Formula; Space group; Case; Functional; Remark; Result; experiment
sphalerite-type AlN with Mg and Si occupying 12.5% and 12.5% of the cation sublattice, respectively; -; fully relaxed, single Al36Mg6Si6N48 SQS; r2SCAN+rVV10; not checked against measurements; a 4.374 Å; -
Zn-Hf co-doped wurtzite Al0.75Sc0.25N with 4.17% Zn and 4.17% Hf on the cation sites; -; fully relaxed, single Al32Sc12Hf2Zn2N48 SQS; DFT (r2SCAN); not checked against measurements; "a 3.251 Å; unit-cell edge c 5.028 Å"; -
wurtzite-type Ga0.75Sc0.25N with lanthanum substituted on 4.17% of the cation sites; -; fully relaxed, single Ga34Sc12La2N48 SQS; hybrid DFT (HSE06); not checked against measurements; "a 3.309 Å; unit-cell edge c 5.232 Å"; -
Pt2B; P63/mmc; -; DFT (r2SCAN); the lattice has imaginary phonons at 295 K in one or more functionals; "lattice constant a 2.928 Å; unit-cell edge length c 10.334 Å"; -
Zn-Sn co-doped wurtzite AlN with 12.5% Zn and 12.5% Sn on the cation sites; -; fully relaxed, single Al36Zn6Sn6N48 SQS; DFT-PBEsol; not checked against measurements; "a 3.177 Å; unit-cell edge c 5.106 Å"; -
CoSi2; Fm-3m, #225; fluorite-type structure, under a constant hydrostatic pressure of 8 GPa; DFT-PBEsol; -; lattice constant a 5.248 Å; CoSi2 (cubic, Fm-3m) at ambient pressure: a = 5.364 Å
Ir3MgSi7; R-3c, #167; -; DFT (r2SCAN); -; "hexagonal lattice constant a 7.533 Å; c_hex 19.872 Å"; -
Sr-Hf co-doped wurtzite GaN with 12.5% Sr and 12.5% Hf on the cation sites; -; fully relaxed, single Ga36Sr6Hf6N48 SQS; DFT-PBEsol; not checked against measurements; "a 3.332 Å; unit-cell edge c 5.315 Å"; -
polar orthorhombic (Pca21) ZrO2 with Al on 12.5% of the cation sites and compensating vacancies on 3.12% of the O sites, with the dopants filling adjacent cation planes in turn, normal to the polar phase's a axis; -; stress-free, Zr28Al4O62 cell; r2SCAN+rVV10; "not checked against measurements; the polar phase is strongly distorted"; "a 5.219 Å; lattice parameter b 5.023 Å; unit-cell edge c 5.071 Å"; -
orthorhombic (oIII, Pca2_1) HfO2 with 1.56% of its oxygen sites left vacant without charge compensation; -; (001) film under +2% biaxial epitaxial strain, Hf32O63 cell; DFT-PBEsol; not checked against measurements; "a 5.331 Å; lattice parameter b 5.117 Å; unit-cell edge c 4.972 Å"; -
polar orthorhombic (Pca21) ZrO2 with uncompensated vacancies on 1.56% of the O sites; -; (001) film at +2% biaxial strain, Zr32O63 cell; DFT (LDA); not checked against measurements; "a 5.317 Å; lattice parameter b 5.117 Å; unit-cell edge c 4.951 Å"; -
Si-doped polar orthorhombic HfO2 (Pca2₁) with Si on 9.38% of cation sites; -; fully relaxed, single Hf29Si3O64 SQS; DFT-PBEsol; "not checked against measurements; the polar phase is strongly distorted"; "a 5.284 Å; lattice parameter b 4.956 Å; unit-cell edge c 5.011 Å"; -
wurtzite GaN with Be on 4.17% of the cation sites and Sn on 4.17% of the cation sites; -; stress-free, one quasi-random Ga44Be2Sn2N48 cell; DFT-PBEsol; not checked against measurements; "a 3.181 Å; unit-cell edge c 5.182 Å"; -
rock-salt-structured MgO with Mg-site Be substitution (6 in 16 f.u.); -; most favorable arrangement found, cell and ions relaxed, space group P1, referred to pseudo-cubic axes a ≤ b ≤ c; r2SCAN+rVV10; "not checked against measurements; the rock-salt cell is probably only metastable; the rock-salt cell is far from its ideal form"; "lattice constant a 4.183 Å; b 4.186 Å; cell parameter along the c axis 4.363 Å; V/f.u. 18.92 Å³; maximum deviation of the cell angles from 90° 7.6 degrees"; -
polar orthorhombic (Pca21) Hf0.5Zr0.5O2 with Gd on 6.25% of the cation sites and compensating vacancies on 1.56% of the O sites; -; (001) film at -2% biaxial strain, one quasi-random Hf15Zr15Gd2O63 cell; r2SCAN+rVV10; not checked against measurements; "a 5.163 Å; lattice parameter b 4.957 Å; unit-cell edge c 5.165 Å"; -
polar orthorhombic (Pca21) ZrO2 with Sb on 18.8% of the cation sites and compensating vacancies on 4.69% of the O sites; -; fully relaxed, single Zr26Sb6O61 SQS; DFT (LDA); not checked against measurements; "a 5.281 Å; lattice parameter b 5.056 Å; unit-cell edge c 5.086 Å"; -
polar orthorhombic (Pca21) ZrO2 with Sc on 6.25% of the cation sites and compensating vacancies on 1.56% of the O sites; -; fully relaxed, single Zr30Sc2O63 SQS; DFT (LDA); not checked against measurements; "a 5.201 Å; lattice parameter b 5.015 Å; unit-cell edge c 5.041 Å"; -
perovskite-type PbTiO3; -; epitaxial (001) film, -2% in-plane biaxial strain, P4mm symmetry, axes apc ≤ bpc; DFT (LDA); not checked against measurements; "lattice constant a 3.844 Å; b 3.844 Å; cell parameter along the c axis 4.086 Å; V/f.u. 60.39 Å³; average inter-octahedral bond angle at the shared anions 167.9 degrees"; -
polar orthorhombic (Pca21) HfO2 with Sr on 3.12% of the cation sites and compensating vacancies on 1.56% of the O sites; -; (001) film, εxx = εyy = -3%, single SQS cell (Hf31SrO63); DFT (LDA); not checked against measurements; "a 5.037 Å; lattice parameter b 4.833 Å; unit-cell edge c 5.131 Å"; -
KAu4In6; P-6m2; -; DFT (r2SCAN); -; "lattice constant a 8.148 Å; unit-cell edge length c 4.455 Å"; a = 8.058 Å (293 K, X-ray diffraction)
In2Au2Sr; Pnma, #62; b is the shortest and c the longest lattice vector; DFT (r2SCAN); -; "lattice constant a 8.617 Å; b 4.645 Å; unit-cell edge length c 12.390 Å"; a = 8.532, b = 4.6, c = 12.282 Å (273 K, diffraction, on the paper's own axes)
180° DW on (010) in o-Zr0.750Ce0.250O2 (Pca21); -; tetragonal distortion pattern reversed across the wall, polar layers aligned, Pbca-like at the wall, single random configuration of 168 sites; r2SCAN+rVV10; -; "a-axis length of the single-domain crystal 5.333 Å; lattice constant b (of a single domain) 5.165 Å; monodomain lattice parameter c 5.203 Å"; -
YRe4Si2; P42/mnm; -; DFT (r2SCAN); -; "lattice constant a 7.360 Å; unit-cell edge length c 4.124 Å"; -
polar orthorhombic (Pca21) Hf0.5Zr0.5O2 with Sc on 6.25% of the cation sites and compensating vacancies on 1.56% of the O sites; -; (001) film, εxx = εyy = -3%, single SQS cell (Hf15Zr15Sc2O63); DFT-PBEsol; not checked against measurements; "a 5.076 Å; lattice parameter b 4.883 Å; unit-cell edge c 5.174 Å"; -
polar orthorhombic (Pca21) HfO2 with La on 6.25% of the cation sites and compensating vacancies on 1.56% of the O sites; -; (111) film, εxx = εyy = 0%, single SQS cell (Hf30La2O63); DFT (r2SCAN); not checked against measurements; "a 5.277 Å; lattice parameter b 5.059 Å; unit-cell edge c 5.111 Å"; -
wurtzite-type AlN with lanthanum substituted on 33.3% of the cation sites; -; fully relaxed, single Al32La16N48 SQS; DFT (LDA); not checked against measurements; "a 3.347 Å; unit-cell edge c 5.349 Å"; -
rutile TiO2 with 1 In for Ti and 1 interstitial Li in 8 formula units; -; lowest arrangement found, stress-free, space group P1, the ideal rutile cell's axes a ≤ b; DFT (LDA); not checked against measurements; "lattice constant a 4.576 Å; b 4.715 Å; cell parameter along the c axis 2.943 Å; V/f.u. 31.75 Å³; maximum deviation of the cell angles from 90° 0.9 degrees"; -
perovskite cell of 4 SrTiO3 units with co-substitution of 1 Ti by Ga and 1 O by F; -; lowest in energy of the configurations tested, no applied stress, space group Pm, referred to pseudocubic axes a ≤ b ≤ c; DFT-PBEsol; not checked against measurements; "lattice constant a 3.863 Å; b 3.889 Å; cell parameter along the c axis 3.939 Å; V/f.u. 59.17 Å³; average inter-octahedral bond angle at the shared anions 169.5 degrees"; -
wurtzite AlN with Be on 12.5% of the cation sites and Ti on 12.5% of the cation sites; -; stress-free, one quasi-random Al36Be6Ti6N48 cell; DFT-PBEsol; not checked against measurements; "a 3.117 Å; unit-cell edge c 4.892 Å"; -
wurtzite-type GaN with yttrium substituted on 8.33% of the cation sites; -; (0001) film, εxx = εyy = -3%, single SQS cell (Ga44Y4N48); DFT (LDA); not checked against measurements; "a 3.110 Å; unit-cell edge c 5.279 Å"; -
Na-Sc co-doped wurtzite ZnO with 4.17% Na and 4.17% Sc on the cation sites; -; fully relaxed, single Zn44Na2Sc2O48 SQS; DFT (LDA); not checked against measurements; "a 3.212 Å; unit-cell edge c 5.157 Å"; -
wurtzite AlN with O on 6.25% of the anion sites and compensating vacancies on 2.08% of the cation sites; -; stress-free, Al47N45O3 cell; DFT (r2SCAN); not checked against measurements; "a 3.108 Å; unit-cell edge c 4.969 Å"; -